{"formula": "wolframite-type GaTaO4", "sg": "P2/c", "case": "C substituting for O (next to 2 Ga and 1 Ta), 12.5% C", "xc": "hybrid DFT (HSE06)", "calculated widest gap near the Fermi level [eV]": 2.913, "calculated gap between filled and empty levels [eV]": 2.913, "experimental value": "undoped GaTaO4 (P2/c): band gap 4.61 eV (powder, diffuse reflectance)"}
{"formula": "GeSi2", "sg": "Pmna", "xc": "hybrid DFT (HSE06)", "remark": "doubtful", "calculated widest gap near the Fermi level [eV]": 1.025, "calculated gap between filled and empty levels [eV]": 1.025}
{"formula": "Ga3In3S2Se4", "sg": "P3m1", "case": "neutral S vacancy (site 1 of 2), 36-site supercell", "xc": "HSE06+D3(BJ)", "calculated widest gap near the Fermi level [eV]": 1.060, "calculated gap between filled and empty levels [eV]": 1.060}
{"formula": "TaLi7O6", "sg": "R3", "case": "Zn-for-Li substitution (site 2 of 3), 1 of 14 replaced", "xc": "DD-RSH-CAM", "calculated widest gap near the Fermi level [eV]": 4.259, "calculated gap between filled and empty levels [eV]": 2.721, "net spin moment of the cell [μB]": 1, "largest spin moment on one atom [μB]": 0.109}